## cubic silver (space group Fm-3m), (111)-oriented surface, non-reconstructed
r2SCAN+rVV10 on rescaled PBEsol geometries results
remark: not checked against measurements
work function: 4.5 eV
observed: work function = 4.5 eV (single crystal, (111) face, 298 K, UPS secondary electron cutoff)

## orthorhombic nickel monosilicide (space group Pnma), (011)-oriented surface, outer planes as cut: Ni2/Si2/Si2/Ni2 at depths of 0.0/0.8/1.7/2.5 Å, axes: 5.2 × 3.4 × 5.6 Å
r2SCAN+rVV10//rev-vdW-DF2 results
remark: not checked against measurements
work function: 4.5 eV
observed: NiSi (Pnma): work function = 4.7 eV

## orthorhombic iridium monosilicide (space group Pnma), (110)-oriented surface, outer planes as cut: Si/Si/Ir2/Si at depths of 0.0/0.4/0.9/1.4 Å, axes: 5.6 × 3.3 × 6.3 Å
RPBE//rev-vdW-DF2 results
remark: not checked against measurements
work function: 4.5 eV
observed: IrSi (Pnma): work function = 5.08 eV (photoemission in UHV)

## hexagonal ruthenium (space group P6_3/mmc), (0 1 -1 12)-oriented surface, non-reconstructed, misoriented from the (0001) plane
PBEsol results
remark: not checked against measurements
work function: 4.9 eV

## molybdenum disilicide, (210)-oriented surface, C11b structure, unreconstructed, vicinal to (110)
LDA on rescaled PBEsol geometries results
remark: not checked against measurements
work function: 4.8 eV

## orthorhombic rhodium silicide (space group Pnma), (102)-oriented surface, outer planes as cut: Si/Rh/Rh/Si at depths of 0.0/0.6/1.1/1.7 Å, axes: 5.6 × 3.1 × 6.4 Å
r2SCAN+rVV10//rev-vdW-DF2 results
remark: not checked against measurements
work function: 4.8 eV

## tetragonal niobium trialuminide (space group I4/mmm), (213)-oriented surface, outer planes as cut: Nb/Al/Al/Al at depths of 0.0/0.4/0.7/1.1 Å, axes: 3.8 × 3.8 × 8.6 Å
RPBE//rev-vdW-DF2 results
remark: not checked against measurements
work function: 3.7 eV

## Mo (space group Im-3m), (110) surface, unreconstructed
PBEsol results
remark: not checked against measurements
work function: 4.7 eV
observed: work function = 4.95 eV ((110) face)

## WAl5 (space group P6322), (10-11) surface, outer planes as cut: Al/Al/Al/Al at depths of 0.0/0.3/0.6/0.9 Å, number 2 by rising energy of 2 such terminations, which differ deeper down
r2SCAN+rVV10//rev-vdW-DF2 results
remark: not checked against measurements
work function: 4.7 eV

## orthorhombic platinum silicide (space group Pnma), (110)-oriented surface, outer planes as cut: Pt2/Si/Si/Pt at depths of 0.0/0.6/1.0/1.5 Å, axes: 5.7 × 3.6 × 6.0 Å
r2SCAN+rVV10//rev-vdW-DF2 results
remark: not checked against measurements
work function: 5.0 eV
observed: PtSi (Pnma): work function = 5.4 eV (300 K)

## cubic titanium nitride (space group Fm-3m), (100)-oriented surface, non-reconstructed
RPBE on rescaled PBEsol geometries results
remark: not checked against measurements
work function: 2.8 eV
observed: TiN (Fm-3m): work function = 4.6 eV

## CoSi2, (221) surface, fluorite structure, unreconstructed, terrace ending in a whole Si-Co-Si layer, vicinal to (111), second lowest-energy edge termination in PBEsol at midway chemical potentials, whose least coordinated atom is Si with 4 neighbours, with 1 more Si atom per period than the crystal and its terraces would have
r2SCAN+rVV10 on rescaled PBEsol geometries results
remark: not checked against measurements
work function: 5.3 eV